DFT results

1. RhPdAl2 (#225), (111) slab: PBEsol γ_surf 1.72 J/m²
2. YSi3 (#139): r2SCAN mean atomic volume 17.7 Å³/atom
3. GeSiS3 (P21/c), (100) surface: r²SCAN+rVV10 ionization energy 6.07 eV
4. CuAlTe2 (#122), carriers: holes: PBEsol, with HSE06's band energies ρ_acoustic/ρ_total for holes, to the nearest 5% 5 %, valence-band DOS mass m*_DOS based on HSE06 band energies 0.52 m₀
5. PdSb4O6 (Fd-3m): r²SCAN+rVV10 bulk modulus 85 GPa
6. NaLiMo2O2Br2F8 (P-1): r²SCAN+rVV10 ΔEf -2.44 eV/atom
7. Mo3O8 (Cmmm), gap: HSE06, wavelength: 285, period: 100, width: 30, height: 150: Meep, on r²SCAN extinction ratio of the wire grid at 285 nm 33.1 dB, 285 nm transmittance as a wire-grid polarizer 52 %
8. CuVF5 (#15): r2SCAN total magnetic moment per atom 0.00 μ_B/atom
9. MgRh2TiO6 (#146): r²SCAN+U bulk modulus 219 GPa
10. Mg2SeS (#122): HSE06 calculated direct band gap 3.96 eV, calculated energy gap including spin-orbit interaction 3.88 eV
11. HfBeGe (#194): r²SCAN+rVV10 ωp (E ∥ a) 2.71 eV, plasma frequency for light polarized along b 2.71 eV, ħω_p,c 2.64 eV, maximum plasma frequency over all directions 2.71 eV
12. YTaRu4Sn2 (#141): r2SCAN mean atomic volume 16.8 Å³/atom
13. In5SnIrSi2O8S (I4): r²SCANh ΔEf -1.77 eV/atom
14. AgAu2NbTe4 (P-42m): r²SCAN+rVV10 ρ 7.53 g/cm³, decomposition energy (negative if stable) 19 meV atom⁻¹, cohesive energy of the solid 3.69 eV/atom
15. LiLaCu2O4 (#139): r²SCAN+U bulk modulus 139 GPa
16. BaSbO3 (#225): HSE06 calculated band gap Eg 1.45 eV [observed: smallest direct gap 2.54 eV (breathing-distorted cubic perovskite, powder, 300 K, diffuse reflectance spectroscopy)]
17. Mg2ZnP2 (#156): r²SCANh calculated direct band gap 2.38 eV, ρ 3.20 g/cm³, decomposition energy (negative if stable) 16 meV atom⁻¹
18. TlInGa2P4 (I-4): HSE06 mean atomic volume 23.2 Å³/atom
19. CuAlSi (#194): r2SCAN Fermi velocity (RMS average) 11.06 10⁵ m/s, ωp (E ∥ a) 9.78 eV, plasma frequency for light polarized along b 9.78 eV, ħω_p,c 9.71 eV
20. Nd2BiO2 (I4/mmm), (105) surface: PBEsol E_vac − EF 3.44 eV
21. Sm3IrO7 (#19), temperature: 300: r2SCAN (remark: without scattering by spins) LTC in the direction of easiest heat flow at 300 K from the phonon Boltzmann equation at the r2SCAN level 2.89 W/mK, average lattice thermal conductivity κL at 300 K without isotope scattering (Boltzmann transport equation, r2SCAN) 2.43 W/mK, lattice contribution to the thermal conductivity along a at 300 K (Boltzmann transport, r2SCAN functional) 2.61 W/mK, lattice thermal cond. κ_latt ∥ b (T = 300 K, r2SCAN, Boltzmann eq.) 1.73 W/mK, r2SCAN BTE lattice thermal conductivity along c at 300 K 2.89 W/mK
22. DyCuZnAl2 (#107): PBEsol mean atomic volume 17.2 Å³/atom
23. U8VMo2Tc (#44): r²SCAN, intrinsic part, bands filled at 300 K spin Hall conductivity (r2SCAN) -1415 ħ/e S/cm, r2SCAN spin Hall conductivity with spin polarization parallel to the spin current 1282 ħ/e S/cm
24. YTa2O5N (Pc): r2SCAN total magnetic moment per atom 0.00 μ_B/atom
25. Rb3AsTe3 (#15), (021) slab: r²SCAN+rVV10 γ_surf 0.31 J/m²
26. half-Heusler ZrNiGe, (111) slab, non-spin-polarized: r2SCAN γ_surf 2.08 J/m²
27. In6GaSnO12 (#148): r2SCAN ΔEf -1.79 eV/atom
28. CdGaAsS (Pca21): r²SCAN+rVV10 mean atomic volume 23.6 Å³/atom
29. CsLuW2O8 (P-3m1): r2SCAN ρ 5.29 g/cm³, decomposition energy (negative if stable) 13 meV atom⁻¹, cohesive energy of the solid 6.37 eV/atom
30. Al4As2S3 (#36), wavelength: 266, thickness: 1200, diameter: 40, bias: 3, gap: HSE06, bands: semilocal: a photodiode's simulation (drift-diffusion, with HSE06's gap and AMSET on r²SCAN's bands) photodetector bandwidth 13.78 GHz, quantum efficiency at a wavelength of 266 nm 100 %, bandwidth-efficiency product (BEP) 13.78 GHz, photodiode saturation current density 1076.8 A/cm²
31. Cs2Cd3Te4 (#72): HSE06 calculated band gap Eg 2.49 eV [observed: band gap 2.45 eV (single crystal, direct, undoped)]
32. InMo3Se6 (#189): r2SCAN mean atomic volume 24.5 Å³/atom